First-principles data

formula; space group; case; method; remark; result; lab value
MgCdTe2; Pm; -; HSE06; -; calculated bandgap energy 2.0 eV; -
Ga3BP3Sb; Amm2; fixed Al3BP3Sb cell; HSEsol+SOC; -; calculated bandgap energy 1.3 eV; -
K2TlCl3; Immm; (100) plane strained biaxially by +1.5%, remaining dimensions unchanged; LDA; without LO-TO splitting; maximum zone-center phonon frequency (no LO-TO splitting) 157 cm^-1; -
V3Zn; Cmmm; -; LDA; -; atomic volume 13 Å³ per atom; -
LiBSe2; I-42d; pressure: 1.5 GPa; r²SCAN; -; dilatation ΔV/V -2.412 %; -
MgS; P63mc; started as P63mc; DD-RSH-CAM; -; calculated direct gap E_g,dir 5.373 eV; -
O1-NiO2; P-3m1; -; LDA; -; calculated direct gap E_g,dir 0.966 eV; -
NaHgSbSe4; I-4; -; mBJ; -; calculated bandgap energy 1.9 eV; -
KCuSe; Cmcm; -; HSE06; -; calculated direct gap E_g,dir 2.974 eV; -
RbSbTe2; R3m; -; PET-OMat-S (machine-learned potential); -; "elastic tensor component C44 13.67 GPa; Voigt-Reuss-Hill Poisson ratio ν_VRH 0.287; polycrystalline longitudinal sound velocity 2.855 km s⁻¹; transverse wave speed c_T in a polycrystalline solid 1.560 km s⁻¹; θ_D from the mean sound velocity 153.2 K"; -
SnZrI6; R-3; -; PET-OMAD-S (machine-learned potential); -; highest Γ-point phonon frequency of the simulation cell 159.6 cm^-1; -
Ru3CuAl4; Pmmm; -; r²SCAN+rVV10; doubtful: it includes the strain energy of another functional's geometry; ΔE_f -0.7 eV/atom; -
Be4CdTe5; I-4m2; +1.6% [001] uniaxial strain; HISS; -; atomic volume 25 Å³ per atom; -
HfMoSi2C4; P3m1; -; SevenNet-l3i5 (machine-learned potential); -; lowest optical phonon frequency at Γ (imaginary shown as negative) 56.70 cm^-1; -
Janus SnSSe; P3m1; -; HSE06+D3(BJ); -; calculated bandgap energy 1.7 eV; SnSSe (alloy, P-3m1): band gap = 1.59 eV (nanostructure, diffuse reflectance)
SiGe3O8; P2; -; HSE06; -; calculated bandgap energy 4.7 eV; -
VRh; Cmmm; biaxially strained by +3% in the (100) plane; HISS; -; "mean density of states in a window of roughly ±0.2 eV centred on E_F 0.288 states/eV per atom; mean carrier speed at the Fermi energy 2.623 10⁵ m/s; energy difference ΔE with respect to the unstrained lattice 37.46 meV per atom; mean in-plane stress σ_∥ (positive = tensile) 14.20 GPa"; -
wurtzite MgTe; -; biaxially strained by -1.5% in the (0001) plane; B1WC; -; atomic volume 33 Å³ per atom; unstrained MgTe (P63mc): volume = 33.00 Å³/atom (diffraction)
Ru4Ni2AlIn5; I4/mmm; -; PBEsol; -; "elastic tensor component C33 251.0 GPa; elastic tensor component C44 88.01 GPa; Voigt-Reuss-Hill Poisson ratio ν_VRH 0.312; polycrystalline longitudinal sound velocity 5.160 km s⁻¹; transverse wave speed c_T in a polycrystalline solid 2.697 km s⁻¹; θ_D from the mean sound velocity 361.8 K"; -
ilmenite-type MnNiO3; -; -; PBEsol+SOC; -; calculated bandgap energy 0.7 eV; MnNiO3 (rhombohedral, R-3): band gap = 2.2 eV (nanostructure, UV-visible absorption)
HfAuCu; P4/nmm; -; TPSS; -; ΔE_f -0.3 eV/atom; -
Bi6S2Se2Te5; C2/m; -; r²SCAN+D3(BJ); -; atomic volume 32 Å³ per atom; -
Ti3WIr2; P4/mmm; -; MACE-MPA-0 (machine-learned potential); -; atomic volume 15 Å³ per atom; -
ZnLi3; I4/mmm; fixed ZnAl3 cell; PBEsol; -; "mean density of states in a window of roughly ±0.2 eV centred on E_F 0.385 states/eV per atom; mean carrier speed at the Fermi energy 8.387 10⁵ m/s; direction-averaged ω_p 6.824 eV; ħω_p,ab 6.815 eV; intraband plasma energy for polarisation parallel to the c axis 6.842 eV; ρ × λ (directional average) 9.185 10⁻¹⁶ Ω m²"; -
Mg3ZnO4; P-43m; pressure: 4 GPa; PET-OMAD-S (machine-learned potential); -; "directionally averaged lattice thermal conductivity κ_L at 300 K 37.91 W/m-K; isotropic average of the lattice thermal conductivity tensor at 300 K in the absence of isotopic disorder 40.98 W/m-K"; -
BaTiF6; R-3m; -; r²SCAN+D3(BJ); -; atomic volume 14 Å³ per atom; -
CsCuCdTe2; Cmme; -; LDA; -; calculated direct gap E_g,dir 1.834 eV; -
Cu3NbSe3Te; R3m; -; r²SCAN; -; ΔE_f -0.5 eV/atom; -
Zn2SeTe; I-42d; -; PBEsol+D3(BJ); -; average electron effective mass 0.09 m₀; -
AgMg2GaS4; I-42m; -; SevenNet-0 (machine-learned potential); -; "elastic tensor component C44 25.70 GPa; highest Γ-point phonon frequency of the simulation cell 313.1 cm^-1; Voigt-Reuss-Hill Poisson ratio ν_VRH 0.348; polycrystalline longitudinal sound velocity 4.916 km s⁻¹; transverse wave speed c_T in a polycrystalline solid 2.376 km s⁻¹; θ_D from the mean sound velocity 280.8 K"; -
rock-salt GaN; Fm-3m; +3% biaxial strain in the (110) plane; PBEsol; doubtful: two programs disagree under PBEsol; lowest optical phonon frequency at Γ (imaginary shown as negative) -32.98 cm^-1; -
LaAlTa2O8; P2/m; -; HSE06; -; calculated direct gap E_g,dir 4.034 eV; -